First-principles data

Compound & Symmetry & System & Theory & Remark & Result & observed \\
\hline
BaHfP$_{2}$O$_{8}$ & No. 164 & (0001) plane strained biaxially by +1.5% & revPBE0 & - & computed bandgap 6.79 eV & - \\
L10 AuCu & No. 123 & +2% uniaxial strain parallel to [100] & AM05 & - & near-Fermi-level density of states (DOS, window half-width ≈ 0.2 eV) 0.280 states/eV per atom; Fermi velocity averaged over the Fermi surface 9.805 10⁵ m/s; longitudinal stress in uniaxial tension (+) or compression (−) 1.201 GPa & - \\
Zn4Al & Cmmm & - & HSE06 hybrid DFT & - & mean atomic volume 17.1 Å³/atom & - \\
AlVO4 & F-43m & - & BLYP & doubtful & hole effective mass (harmonic mean over directions) 1.869 m_0 & - \\
Lu$_{2}$CrO$_{6}$ & No. 121 & - & GGA-PBEsol & - & conduction-band effective mass 1.40 m_0 & - \\
MgIn2ZnF6 & Fm-3m & - & HSE06 hybrid DFT & - & mean atomic volume 14.0 Å³/atom & - \\
MgHf$_{2}$O$_{5}$ & No. 63 & - & GGA-PBEsol & - & E$_{f}$ -3.32 eV/atom & - \\
ε-Cu$_{3}$Sn & No. 59 & (001) plane strained biaxially by +1.6% & r²SCAN+SOC & - & near-Fermi-level density of states (DOS, window half-width ≈ 0.2 eV) 0.247 states/eV per atom; total energy per atom referenced to zero strain 3.191 meV per atom; mean in-plane stress (negative in compression) 2.099 GPa & - \\
MgAgGaSe$_{3}$ & No. 8 & - & GGA-PBEsol & - & E$_{f}$ -0.65 eV/atom & - \\
LaPd$_{2}$Sb & No. 166 & - & GGA-PBEsol & - & near-Fermi-level density of states (DOS, window half-width ≈ 0.2 eV) 0.385 states/eV per atom; Fermi velocity averaged over the Fermi surface 6.321 10⁵ m/s; Hill shear modulus 29.22 GPa; isotropic Young's modulus in the Voigt–Reuss–Hill (VRH) scheme 79.02 GPa; second-order elastic constant C$_{11}$ 152.9 GPa; second-order elastic constant C$_{12}$ 75.60 GPa & - \\
GaSiCN & No. 156 & - & r2SCAN meta-GGA & - & bulk modulus B 210 GPa & - \\
BaAu$_{2}$SiTe$_{3}$Se & No. 1 & - & GGA-PBEsol & doubtful: the gap is so narrow that the bands may be inverted & conduction-band effective mass 0.28 m_0 & - \\
Ca$_{3}$BBiO$_{3}$ & No. 194 & - & SCAN+rVV10 & - & hole effective mass (harmonic mean over directions) 0.507 m_0 & - \\
Ga$_{4}$AlP$_{5}$ & No. 82 & - & HISS & - & polycrystalline transverse sound velocity 4.008 km/s; Debye temperature Θ$_{D}$ from the average sound velocity 486.7 K & - \\
GaAlN$_{2}$ & No. 156 & - & r2SCAN meta-GGA & - & computed minimum direct energy gap 3.380 eV & - \\
BSiPN$_{4}$ & No. 146 & (10$\bar{1}$0) plane strained biaxially by +1.5% & HSE06 hybrid DFT & - & computed bandgap 5.51 eV & - \\
Cd2InSbO6 & R3 & - & DSH & - & computed minimum direct energy gap 3.419 eV & - \\
Be$_{2}$HgZn$_{3}$O$_{6}$ & No. 156 & - & r2SCAN meta-GGA & without LO-TO splitting & highest Γ-point phonon frequency 1008 1/cm & - \\
Cu$_{2}$CoCrO$_{4}$ & No. 12 & - & MGGAC & - & maximum site-projected spin moment 2.792 μ_B & - \\
K2HgSiS2Se2 & C2 & - & r2SCAN meta-GGA & - & lowest q = 0 optical phonon frequency ν$_{opt}$ (minus sign if imaginary) 50.38 1/cm; ⟨ε$_{∞}$⟩ 5.285; direction-averaged n(0) 2.299 & - \\
silver aluminum ditelluride (AgAlTe$_{2}$) & No. 122 & (110) plane strained biaxially by -0.8% & r2SCAN meta-GGA & - & mean atomic volume 30.5 Å³/atom & unstrained AgAlTe2 (I-42d): volume = 29.31 Å³/atom (diffraction) \\
TiNiSi4 & R-3m & +1.5% uniaxial strain along [11-20], other dimensions held & GGA-PBEsol & without LO-TO splitting & highest Γ-point phonon frequency 412 1/cm & - \\
Ag$_{4}$Ge$_{2}$S$_{4}$TeSe & No. 8 & - & HSE06 hybrid DFT & - & computed bandgap 1.45 eV & - \\
hafnium oxysulfide (HfOS) & No. 129 & - & SevenNet-0 (machine-learned potential) & - & mean atomic volume 13.6 Å³/atom & - \\